Compound & Symmetry & Functional & Cell volume per atom [Å³ per atom] & experiment \\
\hline
MgTe & F-43m & LDA & 33.1 & MgTe (P63mc): volume = 33.00 Å³/atom (diffraction) \\